In experiments on Na2Fe2OSe2 (I4/mmm), the ordered moment is 3 μB (powder, for Fe, 57Fe Mössbauer hyperfine field extrapolated to 0 K).
Task: estimate the EV93 result for Na2Fe2OSe2 (I4/mmm, #139).
Answer: density of states within about 0.2 eV of the Fermi level 0.381 states/eV per atom, spin polarisation near the Fermi level -81.21 % and largest spin moment on one atom 3.471 μB

Task: estimate the DFT-LDA result for Sr2NiAl2Ga (P-6m2, #187) (on the lattice of Sr2PdAl2Ga).
Answer: density of states within about 0.2 eV of the Fermi level 0.722 states/eV per atom

Task: estimate the PBEsol+SOC result for VRu2Zn (P4/mmm, #123) (at 8 GPa).
Answer: density of states within about 0.2 eV of the Fermi level 0.666 states/eV per atom and mean Fermi velocity 3.470 10⁵ m/s

Task: estimate the vdW-DF2 result for BaSc2Ag3 (P4/mmm, #123) (on the lattice of BaY2Ag3).
Answer: density of states within about 0.2 eV of the Fermi level 1.110 states/eV per atom

Task: estimate the mBEEF result for ZrCuSi2 (P4/nmm) (on the lattice of ZrCuGe2).
Answer: density of states within about 0.2 eV of the Fermi level 0.409 states/eV per atom

Task: estimate the OFR2 result for YGa (Cmcm, #63) (on the lattice of YSi).
Answer: density of states within about 0.2 eV of the Fermi level 0.750 states/eV per atom and mean Fermi velocity 3.143 10⁵ m/s

Task: estimate the GGA-PBEsol result for Fe2Pd3Au (P4/mmm, #123).
Answer: density of states within about 0.2 eV of the Fermi level 0.690 states/eV per atom, spin polarisation near the Fermi level -56.43 %, shear modulus (Hill average) 67.99 GPa, Young's modulus (Hill average) 182.2 GPa, elastic constant C11 311.1 GPa and elastic constant C12 98.63 GPa

Q: What does HSE give for InPO2 (R-3m, #166)?
A: The density of states within about 0.2 eV of the Fermi level is 0.139 states/eV per atom, the shear modulus (Hill average) is 58.92 GPa, the Young's modulus (Hill average) is 155.3 GPa, the elastic constant C11 is 196.0 GPa, the elastic constant C12 is 94.00 GPa and the elastic constant C13 is 98.56 GPa.

Q: What does r²SCAN give for CaPtLi2 (P4/mmm, #123) (on the lattice of CaPtAu2)?
A: The density of states within about 0.2 eV of the Fermi level is 0.326 states/eV per atom, the Drude plasma energy (mean over directions) is 4.770 eV, the Drude plasma energy (in the basal plane) is 4.012 eV, the Drude plasma energy (along c) is 6.005 eV, the resistivity times mean free path, ρλ (mean over directions) is 15.44 10⁻¹⁶ Ω m² and the resistivity times mean free path, ρλ (in the basal plane) is 22.47 10⁻¹⁶ Ω m².

Task: estimate the r2SCAN+SOC result for RuIrGeSi (Cmmm, #65).
Answer: density of states within about 0.2 eV of the Fermi level 0.407 states/eV per atom

Task: estimate the OFR2 result for InSnSb2 (R-3m, #166) (remark: doubtful).
Answer: density of states within about 0.2 eV of the Fermi level 0.504 states/eV per atom

Q: What does rVV10 give for Hf3STe3Se2 (P1)?
A: The density of states within about 0.2 eV of the Fermi level is 0.080 states/eV per atom.